Computed values

- DyICl2 in Cmcm, #63: optB88-vdW mean atomic volume 28.0 A^3/atom
- CsVO3 in Pbcm, #57: r²SCAN+rVV10 bulk elastic modulus 30 GPa; vs experiment: bulk modulus = 62.9 GPa (single crystal, isothermal, linear P-V fit, single-crystal XRD)
- zircon-type ScVO4: HSE06 calculated direct band gap 4.25 eV, calculated density 3.79 g/cm^3, energy relative to competing phases -18 meV atom⁻¹; vs experiment: optical gap = 3.49 eV (77 K, lowest band of the luminescence excitation spectrum), density = 3600 kg/m³
- GaSiTe in R-3m: r²SCAN+rVV10 κ_lat along the a axis at 300 K from the phonon Boltzmann equation in r2SCAN 33.66 W m⁻¹ K⁻¹, phonon thermal conductivity along b at 300 K from r²SCAN Boltzmann transport calculations 33.66 W m⁻¹ K⁻¹, lattice thermal conductivity κL in the c direction at 300 K from the phonon BTE with the r2SCAN functional 2.40 W m⁻¹ K⁻¹, κ-weighted median phonon MFP (r2SCAN, BTE, 300 K) 149.2 nm, lattice contribution to the thermal conductivity at 300 K (directional average, single isotope per element, r2SCAN + BTE) 26.69 W m⁻¹ K⁻¹, four-phonon scattering fraction for heat-carrying modes at 300 K from the Boltzmann transport equation with r2SCAN 15.7 %
- BiIn2Te3 in Immm, #71: r²SCAN+rVV10 shear elastic modulus 19 GPa, Young's modulus E 49 GPa
- Zn2GeSe4 in I-42m, #121: r²SCAN, of the electrons alone, at long wavelengths Δn 0.067, real part of the refractive index 2.588
- La2IrO6 in P21/c, #14: r²SCAN calculated density 7.12 g/cm^3, energy relative to competing phases -31 meV atom⁻¹, atomization energy per atom 6.03 eV atom⁻¹
- HfGe2 in Cmcm, #63, wavelength: 633, thickness: 10: r²SCAN CIELAB yellow-blue coordinate b* 3, C*ab 3, solar absorptance of a flat surface 42 %, light transmittance τv of a layer of thickness 10 nm under daylight illumination 18 %, width of the spectral range with hyperbolic behavior 0.00 eV, difference in %R between polarizations (λ = 633 nm) 7 points